DFT results

| Compound | Symmetry | System | Functional | Remark | Highest Γ-point phonon frequency [cm⁻¹] | lab value |
|---|---|---|---|---|---|---|
| ZnS | No. 160 | +1.5% equibiaxial strain in (0001) | GGA-PBEsol | without LO-TO splitting | 332 | unstrained ZnS (F-43m): highest zone-centre phonon = 277.5 cm⁻¹ (16 K, Raman scattering) |